{"compound": "Bi₄V₂O₁₁", "space_group": "No. 4", "method": "r2SCAN meta-GGA", "average volume per atom [Å³/atom]": 16.9}
{"compound": "Y₂Ir₃PtAl₄", "space_group": "No. 115", "method": "r2SCAN meta-GGA", "average volume per atom [Å³/atom]": 17.9}
{"compound": "SrSmCuS3", "space_group": "Pnma", "method": "r2SCAN meta-GGA", "average volume per atom [Å³/atom]": 22.6, "lab value": "volume = 22.40 Å³/atom (298 K, diffraction)"}
{"compound": "CsAgSeBr₆", "space_group": "No. 149", "method": "r2SCAN+rVV10", "average volume per atom [Å³/atom]": 37.9}
{"compound": "CuSiF₆·4H₂O", "space_group": "No. 14", "method": "r2SCAN+rVV10", "average volume per atom [Å³/atom]": 8.4, "lab value": "volume = 8.87 Å³/atom (296 K, diffraction)"}
{"compound": "PtCrSnO₆", "space_group": "No. 102", "method": "r2SCAN meta-GGA", "average volume per atom [Å³/atom]": 10.8}
{"compound": "Sc₄W₂Sn₃C₃", "space_group": "No. 15", "method": "r2SCAN meta-GGA", "average volume per atom [Å³/atom]": 16.4}
{"compound": "Ni₉Pt₂Ge", "space_group": "No. 123", "method": "r2SCAN meta-GGA", "average volume per atom [Å³/atom]": 11.6}
{"compound": "C₁₂H₁₂Cl₂CoN₂", "space_group": "No. 2", "method": "r2SCAN+rVV10", "average volume per atom [Å³/atom]": 10.7}
{"compound": "KIrSi", "space_group": "No. 129", "method": "r2SCAN+rVV10", "average volume per atom [Å³/atom]": 23.1}
{"compound": "LaFe₂GeC", "space_group": "No. 63", "method": "r2SCAN meta-GGA", "average volume per atom [Å³/atom]": 16.0}
{"compound": "Ba₆Au₂Al", "space_group": "No. 71", "method": "r2SCAN meta-GGA", "average volume per atom [Å³/atom]": 42.0}
{"compound": "LaAgInGa₂", "space_group": "No. 119", "method": "r2SCAN meta-GGA", "average volume per atom [Å³/atom]": 21.9}
{"compound": "MoRh₄Pt₄", "space_group": "No. 139", "method": "r2SCAN meta-GGA", "average volume per atom [Å³/atom]": 14.5}
{"compound": "TlLa₂NiO₆", "space_group": "No. 14", "method": "r2SCAN+U", "average volume per atom [Å³/atom]": 13.4}
{"compound": "Pd₃AuSb", "space_group": "No. 15", "method": "r2SCAN meta-GGA", "average volume per atom [Å³/atom]": 16.7}